Computed values

DFT-PBEsol gives the point defect V_S^0 (site 2 of 7) in monoclinic In2Sn3S7 [P2_1/m, #11] (48 atoms per supercell, pure elements as reference) a formation energy of 1.50 eV.
DFT-PBEsol gives trigonal Ru3Ir2Co [P-3m1, #164] a magnetic moment of 0.21 μB/atom.
N12 predicts that YFeF6 [Fm-3m] has a largest spin moment on one atom of 4.111 μB.
MACE-MPA-0 (machine-learned potential) predicts that tetragonal Ti4Zr2Co5Rh [I4/mmm, #139] has a bulk modulus of 153 GPa.
DFT-PBEsol gives a thin (110)-oriented layer of ScZr4N5 (parent-cubic {210} orientation, with a thickness of about 10 Å) a lattice constant a of 4.528 Å, a lattice constant b of 10.14 Å, a mean distance to the nearest neighbour of 2.163 Å and a height between the outermost atoms of 9.056 Å.
DFT-r2SCAN predicts that the point defect Cu_Ru in hexagonal Sc3Ru3BP2 [P-62m, #189] (11.1% Cu doping) has a lattice constant a of 6.537 Å, a lattice constant c of 3.436 Å, a mean distance from the doped site to its 12 nearest neighbours of 2.699 Å and a change in volume per atom of 0.153 %.
rev-vdW-DF2 gives the tetragonal tetraberyllium boride(100) surface [P4/nmm, #129] (film 8.3 angstroms in thickness) a density of states within about 0.2 eV of the Fermi level of 0.180 states/eV per atom.
DFT-HSE06 gives the point defect V_Ba^0 in tetragonal Ba2InGa7 [P-4m2, #115] (30 atoms per supercell, pure elements as reference) (remark: doubtful: it includes the strain energy of another functional's geometry) a formation energy of 3.16 eV.
DFT-HSE06 predicts that orthorhombic Mg2NiGa8 [Cmmm, #65] has a density of states within about 0.4 eV of the Fermi level of 0.305 states/eV per atom.
DFT-PBEsol predicts that Ta2NbWC4 [P4mm] has a volume of 10.8 Å³/atom.
DFT-r2SCAN predicts that monoclinic Y4Ag4SeS3Te4 [Cm, #8] has a calculated band gap of 1.81 eV.
PET-MAD-S 1.6 (machine-learned potential) gives Sc2BiS [C2/m] a bulk modulus of 78 GPa.
DD-RSH-CAM predicts that wolframite-type magnesium molybdate has a calculated band gap of 4.93 eV. Experiment gives MgMoO4 (C2/m) a band gap of 4.97 eV (single crystal, optical absorption edge).
WC predicts that the orthorhombic Pt3Ni(110) surface [Pmmm, #47] (film 8.8 angstroms in thickness) (remark: doubtful: it includes the strain energy of another functional's geometry) has a surface energy of 1.85 J/m2.
DFT-HSE06 gives the point defect Re_Nb in cubic Nb3Ir [Pm-3n, #223] (1 in every 24 substituted) a density of states within about 0.4 eV of the Fermi level of 0.512 states/eV per atom.
HISS predicts that monoclinic NbCr2Se6 [C2/m, #12] has a magnetic moment of 0.60 μB/atom.
HSE06+D3(BJ) gives triclinic TaSnS2Se2 [P-1, #2] a calculated band gap of 0.00 eV.
DFT-PBEsol gives the point defect V_Mn^0 in tetragonal Mn2AlSi [P4/mmm, #123] (32 atoms per supercell, pure elements as reference) a formation energy of 0.99 eV.
DFT-PBEsol gives S substituting for O (next to 2 Ta) in NaBa3Ta2O9 [P-3m1] (1 in 18) a lattice constant a of 5.900 Å, a lattice constant c of 7.462 Å, a mean distance from the doped site to its 2 nearest neighbours of 2.568 Å and a change in volume per atom of 4.779 %.
DFT-PBEsol gives the point defect Zn_Pd in orthorhombic Pd2B [Pnnm, #58] (1 in every 16 substituted) a density of states within about 0.4 eV of the Fermi level of 0.245 states/eV per atom.
DFT-PBEsol predicts that the monoclinic Rh3Sn4(100) surface [C2/m, #12] (film 12.5 angstroms in thickness) has a surface energy of 1.68 J/m2.
SevenNet-l3i5 (machine-learned potential) predicts that the monoclinic SrCuMnSe3(010) surface [P2_1/m, #11] (film 5.9 angstroms in thickness) has a surface energy of 0.39 J/m2.
PBEsol+DMFT gives monoclinic Ni2Cu [C2/c, #15] a largest lasting moment of a d shell in the paramagnet of 0.308 μB, a largest instantaneous moment of a d shell of 1.016 μB and a mass enhancement of the quasiparticles of 2.259.
DFT-HSE06 predicts that Sn substituting for Mo (site 2 of 3) in W3Mo3Cr2N8 [P3m1] (16.7% Sn) has a density of states within about 0.4 eV of the Fermi level of 0.305 states/eV per atom.